K2ZnH4 [I4/mmm]
functional: DFT (LDA)
formation energy: -0.27 eV/atom

tetragonal sodium manganese chloride (Na₃MnCl₅) [I4/mcm]
functional: DFT-r2SCAN
density: 2.343 g/cm³
mean distance to the nearest neighbour: 2.577 Å
lattice constant a: 7.626 Å
lattice constant c: 14.68 Å
mean distance from the Na site to its first shell of neighbours: 3.174 Å

HfNiCuAl [P-3m1]
functional: TM
remark: doubtful: it includes the strain energy of another functional's geometry
formation energy: -0.47 eV/atom

cubic Ni-Sn compound Ni₃Sn [Fm-3m], at 8 gigapascals
functional: DFT-r2SCAN
volume: 12.1 Å³/atom
measured: Ni3Sn (Fm-3m) at ambient pressure: volume = 13.37 Å³/atom (diffraction)

wurtzite zinc telluride [P6₃mc], starting prototype: wurtzite
functional: DFT-r2SCAN
density: 5.604 g/cm³
mean distance to the nearest neighbour: 2.647 Å
lattice constant a: 4.313 Å
lattice constant c: 7.100 Å
shortest distance from Zn to another atom: 2.647 Å
measured: a = 4.31, c = 7.09 Å (hexagonal high-temperature form, high-temperature form, above 430 C); ZnTe (F-43m): density = 5.7 g/cm³ (300 K)

orthorhombic Ni-Pd-In compound NiPdIn₂ [Pmm2], +1% isotropic strain within the (001) plane
functional: r2SCAN+rVV10
volume: 16.3 Å³/atom

Cd4In2AsPN8 [Pm], on the lattice of Zn4In2AsPN8
functional: DFT-PBEsol
remark: doubtful
hole mass (harmonic mean over directions): 1.158 m_e

rhombohedral cadmium mercury sulfide (Cd₂Hg₃S₅) [R3m], [1-100] axis strained uniaxially by +1.2%
functional: DFT-HSE06
mean transverse strain: -0.423 %

orthorhombic titanium tantalum nickel silicide (TiTa₂NiSi₄) [Pmm2], at 3 gigapascals
functional: DFT-HSE06
density of states within about 0.2 eV of the Fermi level: 0.452 states/eV per atom

monoclinic Ge₂H₁₂B₂N₂ [P2₁/c]
functional: r2SCAN+rVV10
density: 2.030 g/cm³
mean distance to the nearest neighbour: 1.256 Å
lattice constant a: 4.466 Å
mean distance from the Ge site to its 2 nearest neighbours: 1.532 Å

tetragonal Hf-Ru-Ni compound Hf₃Ru₂Ni [I4/mmm], ordered I4/mmm structure with 67% unlike-atom pairs
functional: DFT-PBEsol
formation energy: -0.61 eV/atom

orthorhombic hafnium titanium vanadium oxide (Hf₂TiVO₈) [Pmm2], [010] axis strained uniaxially by -1.6%
functional: DFT-r2SCAN
magnetic moment: 0.08 μB/atom